{"compound": "HfZr2CrN4", "space_group": "P4mm", "method": "DFT-PBE", "remark": "not the ground state", "D_calc [g/cm3]": 8.511, "average distance from each atom to its closest neighbor [Å]": 2.157, "unit-cell parameter a [Å]": 3.201, "lattice parameter c [Å]": 8.928, "Cr-site bond length averaged over the 6 nearest neighbours [Å]": 2.219}
{"compound": "AlCoMoTi", "space_group": "Pmmm, orthorhombic", "system": "-1.5% biaxial strain in the (010) plane", "method": "WC", "calculated bandgap energy [eV]": 0.0}
{"compound": "inverse perovskite OSnSr₃", "system": "-3% uniaxial strain along [110], other dimensions held", "method": "PET-MAD-S 1.6 (machine-learned potential)", "wavenumber of the lowest-lying optical phonon at the Brillouin zone centre (negative if imaginary) [cm-1]": 87.99}
{"compound": "MgPbO2", "system": "sheet, -3% biaxial strain in its plane", "method": "rSCAN", "remark": "doubtful", "valence band maximum below the vacuum level [eV]": 4.1}
{"compound": "ZrTi3O8", "space_group": "P-4m2", "system": "+1.5% uniaxial strain along [110]", "method": "DFT-PBEsol", "unit-cell parameter a [Å]": 3.845, "lattice parameter c [Å]": 9.809, "D_calc [g/cm3]": 4.156, "average distance from each atom to its closest neighbor [Å]": 1.966, "smallest first-neighbour distance of zirconium [Å]": 2.014, "longest Zr–neighbour distance in the first coordination sphere [Å]": 2.187}
{"compound": "Cs₂Se₂Te", "space_group": "Cmc2₁, orthorhombic", "system": "+1.6% uniaxial strain along [010]", "method": "PW91", "direction-averaged hole mass mh (harmonic mean) [mₑ]": 1.537}
{"compound": "InN", "space_group": "F-43m", "method": "LAK", "volume per atom [Å³ per atom]": 16, "experiment": "InN (P63mc): volume 15.39 Å³/atom (diffraction)"}
{"compound": "Cd4Te3Se", "space_group": "P-43m", "system": "+0.5% biaxial strain in the (111) plane", "method": "DFT (LDA)", "calculated direct gap Eg,dir [eV]": 0.182}
{"compound": "titanium(III) nitride", "system": "-1.2% uniaxial strain along [111]", "method": "MEAM (force field)", "wavenumber of the lowest-lying optical phonon at the Brillouin zone centre (negative if imaginary) [cm-1]": 473.1}
{"compound": "hafnium vanadate", "space_group": "Pa-3, cubic", "system": "+0.8% biaxial strain in the (111) plane", "method": "DFT-PBEsol", "elastic strain energy [meV atom⁻¹]": 0.698, "average in-plane stress (tensile positive) [GPa]": 0.996}
{"compound": "GaN₂Sc", "space_group": "P3m1, trigonal", "system": "on the lattice of InGaN2", "method": "DFT-PBEsol", "wavenumber of the lowest-lying optical phonon at the Brillouin zone centre (negative if imaginary) [cm-1]": 137.2}
{"compound": "S₃SeZr₂", "space_group": "P3m1, trigonal", "method": "PBE+D3(BJ)", "D_calc [g/cm3]": 4.344, "average distance from each atom to its closest neighbor [Å]": 2.578, "unit-cell parameter a [Å]": 3.664, "lattice parameter c [Å]": 11.75, "Zr-site bond length averaged over the 6 nearest neighbours [Å]": 2.590}
{"compound": "Ga2AlN3", "space_group": "Cc", "system": "-2% biaxial strain in the (001) plane", "method": "PBE0@PBE", "calculated bandgap energy [eV]": 4.4, "experiment": "Ga2AlN3 (alloy, P63mc): band gap 4.09 eV (film, photoluminescence peak)"}
{"compound": "layered perovskite KLaO₄Ti", "system": "+0.8% biaxial strain in the (001) plane", "method": "DFT-HSE06", "calculated direct gap Eg,dir [eV]": 4.205, "experiment": "unstrained KLaO4Ti (P4/nmm): band gap 4.09 eV (powder)"}
{"compound": "Al₂CoNb", "space_group": "P4/mmm, tetragonal", "system": "no spin", "method": "DFT (LDA)", "density of electronic states g(E) within roughly 0.4 eV on either side of the Fermi level [states/eV per atom]": 0.801}
{"compound": "CdCl2-type nickelous chloride", "system": "-1% biaxial strain in the (0001) plane", "method": "DFT-HSE06", "calculated bandgap energy [eV]": 4.0, "experiment": "unstrained NiCl2 (R-3m): band gap 4.7 eV"}
{"compound": "P₂PbSn", "space_group": "R3m, rhombohedral", "method": "HSEsol", "calculated bandgap energy [eV]": 1.4}
{"compound": "Ag2SO4", "space_group": "Fddd", "system": "on the lattice of Na2SO4", "method": "DFT-PBE", "remark": "doubtful", "direction-averaged hole mass mh (harmonic mean) [mₑ]": 2.095}
{"compound": "Hf₂S₈TiZr", "space_group": "P2/m, monoclinic", "method": "SevenNet-0+D3(BJ) (machine-learned potential)", "wavenumber of the lowest-lying optical phonon at the Brillouin zone centre (negative if imaginary) [cm-1]": 30.53}
{"compound": "aurous bromide", "space_group": "I4₁/amd, tetragonal", "system": "at 4 GPa", "method": "AM05", "volume per atom [Å³ per atom]": 24, "experiment": "AuBr (I41/amd) at ambient pressure: volume 27.85 Å³/atom (diffraction)"}
{"compound": "Cs₃F₅Mn", "space_group": "P4/mbm, tetragonal", "method": "PBE+U", "highest spin moment of any atom [μB]": 4.610}
{"compound": "Bi2S3", "system": "sheet, on the lattice of Bi2Se3", "method": "DFT-r2SCAN", "calculated bandgap energy [eV]": 1.5}
{"compound": "Sc2ZrO5", "space_group": "Cmc21", "method": "MACE-MPA-0 (machine-learned potential)", "wavenumber of the lowest-lying optical phonon at the Brillouin zone centre (negative if imaginary) [cm-1]": 108.9}
{"compound": "NiSi₄Ti", "space_group": "R-3m, rhombohedral", "method": "PET-OMat-S (machine-learned potential)", "bulk modulus [GPa]": 121}